DFT results

With LDA, we obtain for Al1 B1 Ga2 N4 [Pm] a calculated band gap E<sub>g</sub> of 3.05 eV.

Calculations on BAs [P63/mmc] (-0.5% biaxial strain in the (0001) plane) with LDA (remark: without LO-TO splitting) yield a highest phonon wavenumber at q = 0 (without LO–TO splitting) of 864 cm^-1. As measured, unstrained BAs (zinc blende, F-43m) has a highest zone-centre phonon of 698 cm⁻¹ (single crystal, 294 K, Raman spectroscopy).

With rev-vdW-DF2, we obtain for Ge4 S1 Se3 [Pm] (+1% axial strain in the [010] direction) a cell volume per atom of 23.0 Å^3/atom.

With PBEsol, we obtain for VSi [Amm2] a calculated band gap E<sub>g</sub> of 0.00 eV.

With LDA, we obtain for S1 Se1 Zn2 [P3m1] (+3% (0001) biaxial strain) a cell volume per atom of 21.1 Å^3/atom.

Calculations on B1 Fe2 [I4/mcm] with r2SCAN yield a net magnetic moment μ of 1.52 μB/atom. Measurements on it find a saturation moment per atom of 1.27 μB (CuAl2 type).

Calculations on LiIr2Sn [Fm-3m] with r²SCAN+rVV10 yield a cell volume per atom of 14.6 Å^3/atom.

Calculations on Cl6 Cs2 In1 Li1 [R-3m] (+1.6% (0001) biaxial strain) with PBEsol yield an average electron effective mass of 0.72 m0.

With PBE, we obtain for O2 Rh1 S2 Sr2 [Imm2] (+1% (001) biaxial strain) a mean density of states in a window of roughly ±0.2 eV centred on E<sub>F</sub> of 0.494 states/eV per atom, a spin polarisation in the vicinity of the Fermi level of -53.77 %, a max. atomic spin moment m<sub>s</sub> of 0.450 μ_B, an energy difference ΔE with respect to the unstrained lattice of 1.821 meV/atom and an average in-plane normal stress (+ tensile, − compressive) of 1.540 GPa.

Calculations on Au1 In2 Sb1 Sn2 [R3m] (+2.4% (0001) biaxial strain) with PBEsol yield a mean density of states in a window of roughly ±0.2 eV centred on E<sub>F</sub> of 0.463 states/eV per atom and an average in-plane normal stress (+ tensile, − compressive) of 0.921 GPa.

With r²SCAN+rVV10, we obtain for Co1 Hf1 Ni1 Si2 [I-4m2] (remark: doubtful) an enthalpy of formation of -0.76 eV/atom.

With PET-OMat-S (machine-learned potential), we obtain for Cl6 Hf2 P1 Rb1 [P4/mmm] a cell volume per atom of 25.8 Å^3/atom.

Calculations on Hf2TiO6 [P-3m1] with PBEsol yield a cell volume per atom of 10.1 Å^3/atom.

Calculations on Al1 As1 B1 N1 [P-6m2] (under biaxial strain of +1% in the (0001) plane, other dimensions fixed) with LDA (remark: doubtful) yield a hole effective mass (harmonic mean over directions) of 0.223 m0.

Calculations on a sheet of S1 Te3 Ti2 (in-plane strain: -1.5%, biaxial) with r2SCAN yield a calculated band gap E<sub>g</sub> of 0.00 eV.

With PBEsol, we obtain for wurtzite AlSb a lowest zone-center optical phonon frequency (negative if imaginary) of 44.22 cm^-1.

With PBEsol, we obtain for Ba1 Bi1 Fe1 O6 Sr1 [F-43m] (+1% uniaxial deformation along [110], cell otherwise fixed) (remark: not the ground state; doubtful) a mean density of states in a window of roughly ±0.2 eV centred on E<sub>F</sub> of 0.091 states/eV per atom and a spin polarisation in the vicinity of the Fermi level of -76.23 %.

With PBEsol, we obtain for GeSi9 [R3m] a cell volume per atom of 20.3 Å^3/atom.

Calculations on Mg3Sc [P63/mmc] with LAK yield a calculated band gap E<sub>g</sub> of 0.00 eV.

With PBE, we obtain for Ge2 Ir1 Pt3 Si2 [Pm] (under biaxial strain of +3% in the (001) plane, other dimensions fixed) a mean density of states in a window of roughly ±0.2 eV centred on E<sub>F</sub> of 0.319 states/eV per atom, an energy difference ΔE with respect to the unstrained lattice of 31.40 meV/atom and an average in-plane normal stress (+ tensile, − compressive) of 9.857 GPa.

Calculations on As1 Bi1 K2 S6 Sn1 [P3] (+3% (0001) biaxial strain) with HSE06@PBE yield a calculated band gap E<sub>g</sub> of 1.66 eV.

Calculations on CdSnAs2 [R-3m] with PBE+D3(BJ) yield a B<sub>0</sub> of 69 GPa.

With WC, we obtain for a sheet of Bi2 Se1 Te2 an average electron effective mass of 0.09 m0.

Calculations on Co1 Eu4 Sn1 [F-43m] with PBE+U yield a cell parameter a of 14.51 angstrom.

With PBEsol, we obtain for Al1 Cd1 In1 O4 [R3m] (remark: doubtful) a mean clamped-ion dielectric constant of 4.651 and a static refractive index n(0) averaged over directions of 2.157.

Calculations on Al1 In1 N4 Sc2 [P2/m] with PW91 (remark: doubtful) yield a hole effective mass (harmonic mean over directions) of 0.465 m0.

With PBEsol, we obtain for B2 Co1 Fe1 [P2<sub>1</sub>/m] an enthalpy of formation of -0.43 eV/atom.

Calculations on TaPdSi4 [F222] (at 20 GPa) with PBE yield a calculated band gap E<sub>g</sub> of 0.00 eV.

Calculations on O9 Sn1 Sr3 Ti2 [P4/mmm] (-0.8% axial strain in the [001] direction) with PBE yield an average electron effective mass of 0.61 m0.

With PBE, we obtain for Mg5ZnS6 [Cmmm] a crystallographic density D<sub>x</sub> of 2.977 g/cm³, an average nearest-neighbour interatomic distance of 2.587 angstrom, a cell parameter a of 5.207 angstrom, a b lattice parameter of 15.61 angstrom, a unit-cell parameter c of 5.206 angstrom and a mean bond length between the S site and its 6 nearest neighbours of 2.603 angstrom.

Calculations on hexagonal close-packed V with MACE-MPA-0 (machine-learned potential) yield a lowest zone-center optical phonon frequency (negative if imaginary) of -99.20 cm^-1.

Calculations on Ag1 Al2 Ni1 Ru1 [I4mm] with MACE-MPA-0 (machine-learned potential) yield an enthalpy of formation of -0.22 eV/atom.